Computed values

Within DFT-LDA, TiNbRu$_2$(110) surface (space group P4/mmm) (8.6 Å thin film) is found to have a work function Φ of 4.73 eV.
Within DFT (PBE), Heusler Ni$_2$MnSn(110) surface (6.3 Å thin film) is found to have a work function Φ of 4.24 eV.
Within DFT (PBEsol), VGeSn(010) surface (space group Fdd2) (9.0 Å thin film) is found to have a work function Φ of 4.34 eV.
The (110) surface of VNiSi (space group F-43m) (5.7 Å film) was studied in DFT (PBE), where its work function Φ equals 4.36 eV.
Within DFT-LDA, Ag$_2$CuSn(010) surface (space group P2$_1$/m) (9.1 Å thin film) is found to have a work function Φ of 4.86 eV.
Within DFT (PBE), the (001) surface of B20 RhSi (space group P213) (7.1 Å film) is found to have a work function Φ of 4.56 eV.
The (110) surface of MoGeSi (space group I4mm) (6.9 Å film) was studied in DFT-LDA, where its work function Φ equals 4.61 eV.
Within r²SCAN+D3(BJ), a 2D form of WSeTe (space group P6$_3$mc) (4 ML) (remark: doubtful) is found to have a work function Φ of 5.48 eV.
Within DFT-LDA, the (100) face of yttrium tetraboride (YB$_4$) (space group P4/mbm) (10.5 Å thin film) is found to have a work function Φ of 4.02 eV. Measurements on YB4 (phase not stated) find a work function of 3.2 eV (1530 to 1890 K, Richardson value, powder cathode on Ta after conditioning, thermionic emission).
Within DFT (PBEsol), δ-dinickel silicide(010) surface (7.4 Å thin film) is found to have a work function Φ of 5.04 eV. Measurements on Ni2Si (Pnma) find a work function of 4.94 eV.
PbGe(11-20) surface (space group P3m1) (5.8 Å thin film) was studied in AM05, where its work function Φ equals 3.74 eV.
A 2D form of Nb$_2$Te$_3$S was studied in hybrid DFT (HSE06) (remark: doubtful: this k-mesh is coarse for a metal), where its work function Φ equals 5.33 eV.
A 2D form of Sb$_2$STe$_2$ (space group R3m) (3 ML) was studied in PBEsol+D3(BJ) (remark: doubtful), where its work function Φ equals 3.75 eV. Measurements on Sb2STe2 (R-3m) find a work function of 5 eV (single crystal, (0001) face, two-photon photoemission).
Within DFT (PBEsol), gamma′-Co$_3$Al(111) surface (6.1 Å thin film) is found to have a work function Φ of 4.91 eV.
NbMo$_5$(100) surface (space group P2/m) (8.3 Å thin film) was studied in DFT (r2SCAN), where its work function Φ equals 3.94 eV.
HfZr$_2$CN$_2$(110) surface (space group I4mm) (6.9 Å thin film) was studied in DFT-LDA, where its work function Φ equals 2.89 eV.